ScYSe3 (scandium yttrium selenide) (P21/m), on the lattice of ScBiSe3
functional: r²SCAN
elastic Debye temperature: 229.2 K

Mn5Co6Ge (manganese cobalt germanide) (Immm)
functional: PBEsol
volume: 11.2 Å³/atom

chalcopyrite CdGeAs2 (I-42d)
functional: PET-MAD-S 1.6 (machine-learned potential)
bulk modulus: 61 GPa
observed: bulk modulus 69.9 GPa (from the measured elastic constants of Hailing et al. 1982)

LaNiO6Br (P312), spins up-up-down
functional: TASK
net moment: 0.07 μB/atom

SnSi5N8 (F-43m)
functional: PET-OMAD-S (machine-learned potential)
energy of formation: -0.90 eV/atom

MnCoF6 (manganese cobalt fluoride) (R-3)
functional: r2SCAN+rVV10
largest spin moment on one atom: 2.762 μB

ZnInGaSnN4 (Amm2), Cm order with 50% unlike pairs
functional: PET-OMat-S (machine-learned potential)
energy of formation: -0.06 eV/atom

CaCu2GeSe4 (I-4)
functional: SOGGA
remark: doubtful
hole mass (harmonic mean over directions): 0.351 m_e